We ran r2SCAN on LaAgOSe in P4/nmm and found that its unit-cell parameter a is 4.129 angstrom and its unit-cell parameter c is 9.419 angstrom. Experimentally, it has a = 4.125, c = 9.3 Å.
We ran r2SCAN on the (001) surface of Nb3N in Pnma (8.1 Å film) and found that its computed energy band gap is 0.0 eV.
When a sheet of InAlCl6 in C2 (4 layers) is calculated with r2SCAN+D3(BJ), the computed lowest direct bandgap is 4.575 eV.
When the (11-20) La2Rh surface in R-3m (film 6.4 angstroms in thickness) is calculated with HSE06, the computed energy band gap is 0.0 eV.